Calculations on SrMoAsO2 (space group P4/mmm) with r2SCAN meta-GGA yield a volume of 16.5 Å³/atom.
With mBEEF, we obtain for K2TlInSb2 (space group Cm) a volume of 37.5 Å³/atom.
Calculations on monoclinic TiMo₂Si₃Ge₃ (space group C2) (-1.2% axial strain in the [010] direction) with r2SCAN meta-GGA yield a volume of 14.3 Å³/atom.
With DFT (PBEsol), we obtain for Cd2Pd6B (space group Fm-3m) a volume of 14.7 Å³/atom.
Calculations on PdNbSe (space group P213) with DFT (PBEsol) yield a volume of 18.7 Å³/atom.
With DFT (PBEsol), we obtain for PdNi5Te6Se2 (space group R3m) (at 0.5 GPa) a volume of 20.4 Å³/atom.
With SG4, we obtain for tetragonal intermetallic Co₄PtAl₅ (space group P4/mmm) ((001)-plane biaxial strain: -0.8%) a volume of 11.8 Å³/atom.
Calculations on monoclinic Na₂Al₂As₃ (sodium aluminum arsenide) (space group P2₁/c) ((010)-plane biaxial strain: +1.2%) with HSE06 hybrid DFT yield a volume of 23.2 Å³/atom. In the lab, unstrained Na2Al2As3 (P21/c) shows a volume of 22.70 Å³/atom (diffraction).
With r2SCAN meta-GGA, we obtain for rhombohedral Al₆MoO₁₂ (aluminum molybdenum oxide) (space group R3̄) a volume of 9.0 Å³/atom.
Calculations on orthorhombic URe₂ ((001)-plane biaxial strain: +1%) with MACE-MPA-0 (machine-learned potential) yield a volume of 18.3 Å³/atom. When unstrained URe2 (Cmcm) is measured, the volume is 18.12 Å³/atom (diffraction).
With DFT (PBEsol), we obtain for PbCdSn2TeSe3 (space group Pmmm) a volume of 27.0 Å³/atom.
With DFT (PBEsol), we obtain for tetragonal MnS₂ (manganese disulphide) (space group P4₂/mnm) a volume of 15.6 Å³/atom. In the lab, MnS2 (Pa-3) shows a volume of 18.76 Å³/atom (diffraction).
With SevenNet-l3i5 (machine-learned potential), we obtain for orthorhombic Sr₂CoO₃H (space group Immm) a volume of 12.8 Å³/atom.
Calculations on WCo2 (space group C2/m) (at 6 GPa) with PET-OMat-S (machine-learned potential) yield a volume of 11.9 Å³/atom.
Calculations on orthorhombic intermetallic Nb₆MoPd (space group Cmmm) with PET-OMAD-S (machine-learned potential) yield a volume of 16.9 Å³/atom.
Calculations on Ru7RhNi2 (space group P3m1) with HSE06 hybrid DFT yield a volume of 12.8 Å³/atom.
Calculations on Co3NiAl4 (space group Im-3m) with DFT (PBEsol) yield a volume of 11.4 Å³/atom.
Calculations on orthorhombic CS₂ (carbon bisulfide) (space group Pnma) with r2SCAN+D3(BJ) yield a volume of 26.0 Å³/atom.
Calculations on As4Se2S3 (space group C2/c) (-2.4% uniaxial strain along [100]) with PET-MAD-S 1.6+D3(BJ) (machine-learned potential) yield a volume of 25.2 Å³/atom.
With GFN1-xTB (tight binding), we obtain for tetragonal TiNbV₂N₄ (titanium niobium vanadium nitride) (space group P4/mmm) ((110)-plane biaxial strain: -2%) a volume of 8.0 Å³/atom.
With r2SCAN meta-GGA, we obtain for tetragonal Cd₂MoWO₈ (cadmium molybdenum tungsten oxide) (space group I4̄) a volume of 12.5 Å³/atom.
With rVV10, we obtain for orthorhombic TaSe₂ (tantalum(IV) selenide) (space group Fmm2) a volume of 23.1 Å³/atom. In experiments on TaSe2 (P63/mmc), the volume is 21.67 Å³/atom (diffraction).
With PET-OMat-S (machine-learned potential), we obtain for VAu4 (space group C2/m) (-2.4% biaxial strain in the (001) plane) a volume of 16.9 Å³/atom.
Calculations on cubic Cs₂LiBiI₆ (cesium lithium bismuth iodide) (space group Fm3̄m) with HSE06 hybrid DFT yield a volume of 44.5 Å³/atom.